DFT results

* Ru1 Zn3 in Pmmm, #47: TM (remark: doubtful: the cell isn't fully relaxed) volume 13.5 Å³/atom; vs expt.: Ru1 Zn3 (I4/mmm): volume 13.80 Å³/atom (293 K, diffraction)
* Cl6 Na2 Zr1 in R-3, #148: PET-OMAD-S+D3(BJ) (machine-learned potential) shear modulus (Hill average) 10.19 GPa, Young's modulus (Hill average) 25.52 GPa, elastic constant C11 37.25 GPa, elastic constant C12 12.21 GPa, elastic constant C13 8.06 GPa, elastic constant C33 26.70 GPa
* Ag2 Cu1 Rh1 in P4mm, #99, cell parameters taken from Ir2RhCu: PBEsol resistivity times mean free path, ρλ (in the basal plane) 7.100 10⁻¹⁶ Ω m², resistivity times mean free path, ρλ (along c) 15.31 10⁻¹⁶ Ω m²
* Li1 O6 Pb2 Sc1 in R3, #146, [11-20] axis strained uniaxially by +1.6%: PBEsol energy relative to the unstrained cell 1.404 meV/atom, uniaxial stress, positive in tension 2.260 GPa
* Ga1 Pt1 V1 in F-43m, #216: vdW-DF3-opt1 lowest optical phonon at the zone centre (negative if imaginary) 202.4 cm⁻¹
* In5 Mg3 Ni4 in P-43m, #215: HISS density of states within about 0.4 eV of the Fermi level 0.393 states/eV per atom
* Ga1 Pd1 Sr1 in P-6m2, #187: HSE06 (remark: doubtful) mean Fermi velocity 5.837 10⁵ m/s
* Mg2Cd3S3Te2 in R3m, -0.8% uniaxial strain along [11-20]: PET-OMat-S+D3(BJ) (machine-learned potential) energy relative to the unstrained cell 0.243 meV/atom, uniaxial stress, positive in tension -0.342 GPa
* NiAl3 in Pmmm: PBEsol+DMFT largest lasting moment of a d shell in the paramagnet 0.052 μB, largest instantaneous moment of a d shell 0.979 μB, mass enhancement of the quasiparticles 1.099
* CdInGaSe2Te2 in C2, at 2 GPa: LDA volume 27.5 Å³/atom
* vacancy-ordered double perovskite Cs2SnCl6: mBEEF energy of formation -1.78 eV/atom
* In1 Mg1 in P4/mmm, #123: TM density of states within about 0.2 eV of the Fermi level 0.376 states/eV per atom, mean Fermi velocity 13.31 10⁵ m/s